magnesium orthotitanate (space group P-3m1), lattice fixed to that of Mg2SiO4 / DFT-HSE06 / theoretical lowest direct bandgap 6.158 eV
BN (space group Fmm2) / DFT-HSE06 / theoretical lowest direct bandgap 5.892 eV; vs measured: BN (hexagonal (layered), P63/mmc): smallest direct gap = 6.42 eV (film, 300 K, photocurrent excitation spectroscopy)